First-principles data

At the rev-vdW-DF2 level, kesterite copper cadmium germanium sulfide (remark: without LO-TO splitting) shows a highest zone-center phonon frequency of 330 cm⁻¹. In the lab, Cu2CdGeS4 (Pmn21) shows a highest zone-centre phonon of 388 cm⁻¹ (powder, 295 K, micro-Raman).

At the r2SCAN meta-GGA level, TaWN2 [P31m] shows a volume of 11 Å³ per atom.

At the DFT (PBEsol) level, CsMg4PAs2 [No. 123] (-2% biaxial strain parallel to (100)) (remark: without LO-TO splitting) shows a highest zone-center phonon frequency of 323 cm⁻¹.

According to DFT-LDA, Hf2TiAg [No. 123] has a volume of 18 Å³ per atom.

According to DFT (PBEsol), Sc2GaAlN4 [I-4] has a density of 4.025 g/cm³, a mean distance to the nearest neighbour of 1.962 Å, a lattice constant a of 4.681 Å, a lattice constant c of 9.139 Å and a mean distance from the Sc site to its 4 nearest neighbours of 2.086 Å.

At the PET-OMAD-S (machine-learned potential) level, K2CdBr2Cl2 [No. 12] shows a formation energy of -1.5 eV per atom.

According to r2SCAN meta-GGA, YCu4Zn2 [I4/mmm] (+2.25% biaxial strain in the (001) plane, other dimensions held) (remark: doubtful: two programs disagree under PBEsol) has an energy relative to the unstrained cell of 11.63 meV/atom.

According to HSEsol, Zr2N [No. 141] (+4.5% (001) biaxial strain, out-of-plane dimension fixed) (remark: without LO-TO splitting) has a highest zone-center phonon frequency of 537 cm⁻¹.

At the RPA@r2SCAN level, chalcopyrite copper aluminum disulfide shows a formation energy of -1.1 eV per atom.

At the PBEsol+U level, Li5CuO4 [C2/m] shows a bulk modulus of 82 GPa.

At the DFT (PBEsol) level, Y2NbVO8 [I-4] shows a formation energy of -3.2 eV per atom.

At the HSE06 hybrid DFT level, HfWTi2Si4 [No. 25] shows a calculated band gap of 0.0 eV.

According to MS1, Ba4SbTe2I [No. 139] (in the Ba4SbTe2Br lattice) has a calculated smallest direct gap of 0.998 eV.

At the PET-OMat-S (machine-learned potential) level, WPt3In2 [No. 123] shows a lowest optical phonon at the zone centre (negative if imaginary) of 28.55 cm⁻¹.

At the r2SCAN meta-GGA level, GaAl2PAs2 [No. 119] ([001] axis strained uniaxially by -1%) shows a mean transverse strain of 0.321 %.

At the PBEsol+DMFT level, Zr3Ru2NiGa3 [P-62m] shows a largest lasting moment of a d shell in the paramagnet of 0.090 μB, a largest instantaneous moment of a d shell of 1.484 μB and a mass enhancement of the quasiparticles of 1.071.

At the PET-OMat-S (machine-learned potential) level, delafossite RhPdO2 ([11-20] axis strained uniaxially by -1%) shows a lowest optical phonon at the zone centre (negative if imaginary) of 132.7 cm⁻¹.

According to rSCAN, Ni3PdC [No. 221] has a density of states within about 0.2 eV of the Fermi level of 1.176 states/eV per atom.

According to revTPSS, MgHN [No. 40] has a volume of 10 Å³ per atom. Experiment gives MgHN (P6/m) a volume of 11.87 Å³/atom (300 K, diffraction).

At the PET-MAD-S 1.6 (machine-learned potential) level, Na2Li2CaP2 [No. 166] shows a formation energy of -0.8 eV per atom.

According to DFT (PBEsol), Cs2Na2Mg4AsP3 [No. 107] has a volume of 27 Å³ per atom.

At the EAM (force field) level, Cu2Al3 [No. 164] shows a volume of 16 Å³ per atom.

According to r2SCAN meta-GGA, Ga3AlP2Sb2 [R3m] (+2.4% uniaxial strain along [11-20], other dimensions held) has a mean distance to the nearest neighbour of 2.469 Å, a shortest distance from Ga to its first shell of neighbours of 2.375 Å and a longest distance from Ga to its first shell of neighbours of 2.666 Å.

According to r2SCAN0+SOC, Ga2AlB2As5 [No. 160] has a volume of 19 Å³ per atom.